Simulation summary

Compound  Symmetry  System  expt.  Theory  Volume per atom [Å3/atom]
ordered CdS$_{0.5}$Se$_{0.25}$Te$_{0.25}$  Pm  at a pressure of 0.5 GPa  -  PET-OMAD-S (machine-learned potential)  27.5
Y$_2$Te$_2$S  R-3m  -  -  LDA  28.0
Al4P3As  Pm  +1.5% biaxial strain in the (100) plane  -  GFN1-xTB (tight binding)  21.9
HfSn2N4  Pm  -  -  PBEsol  16.1
antifluorite magnesium stannide  Fm-3m  -  volume 25.73 Å³/atom (diffraction)  PET-OMat-S (machine-learned potential)  26.3
L10 NiZn  -  uniaxial [100] strain of +3%  unstrained NiZn (P4/mmm): volume 12.19 Å³/atom (diffraction)  PBEsol  11.6
wurtzite magnesium telluride  -  +0.75% biaxial strain parallel to (0001)  unstrained MgTe (P63mc): volume 32.42 Å³/atom (diffraction)  MACE-MPA-0+D3(BJ) (machine-learned potential)  33.3
Mo$_3$Ru$_6$Co  P3m1  -2.25% biaxial strain parallel to (0001)  -  PBEsol  13.3